{"formula": "OZr₂", "sg": "#58", "xc": "r2SCAN", "enthalpy of formation [eV atom⁻¹]": -1.97}
{"formula": "B₆O₁₃Zn₄", "sg": "#217", "xc": "r2SCAN", "enthalpy of formation [eV atom⁻¹]": -2.29}
{"formula": "MnNi₂O₄", "sg": "#65", "xc": "r²SCAN+U", "enthalpy of formation [eV atom⁻¹]": -1.51}
{"formula": "B₆Mn₄O₁₃", "sg": "#217", "xc": "r²SCAN+U", "enthalpy of formation [eV atom⁻¹]": -2.49}
{"formula": "ScPb6As7", "sg": "R-3", "xc": "revTPSS", "enthalpy of formation [eV atom⁻¹]": -0.09}
{"formula": "BeGe₆Ni₁₇", "sg": "#129", "xc": "r2SCAN", "enthalpy of formation [eV atom⁻¹]": -0.25}
{"formula": "GaGe₃Si₄", "sg": "#25", "xc": "r2SCAN", "enthalpy of formation [eV atom⁻¹]": 0.05}
{"formula": "HfO₃Sr", "sg": "#167", "measured": "HfO3Sr (Pnma): formation enthalpy -426.26 kcal/mol (298 K)", "xc": "r2SCAN", "enthalpy of formation [eV atom⁻¹]": -3.65}
{"formula": "BiInTe", "sg": "#62", "xc": "optB88-vdW", "enthalpy of formation [eV atom⁻¹]": -0.22}
{"formula": "cubic CdS", "sg": "#216", "measured": "formation enthalpy -148 kJ/mol (give or take 0.022, at 298 K, by oxide melt solution calorimetry)", "xc": "r2SCAN", "enthalpy of formation [eV atom⁻¹]": -0.81}
{"formula": "KTe₂Y", "sg": "#166", "xc": "r²SCAN+rVV10", "enthalpy of formation [eV atom⁻¹]": -1.67}
{"formula": "PbPtS₃", "sg": "#62", "xc": "r²SCAN+rVV10", "enthalpy of formation [eV atom⁻¹]": -0.51}
{"formula": "CaErPr₂Zn₂", "sg": "#123", "xc": "r2SCAN", "enthalpy of formation [eV atom⁻¹]": -0.23}
{"formula": "Al₂F₇Ga", "sg": "#26", "xc": "r2SCAN", "enthalpy of formation [eV atom⁻¹]": -3.46}
{"formula": "RbIrNbO6", "sg": "P2", "xc": "r2SCAN", "enthalpy of formation [eV atom⁻¹]": -1.82}
{"formula": "Cu₂GaLiO₈Ti₂", "sg": "#44", "xc": "r²SCAN+U", "enthalpy of formation [eV atom⁻¹]": -2.24}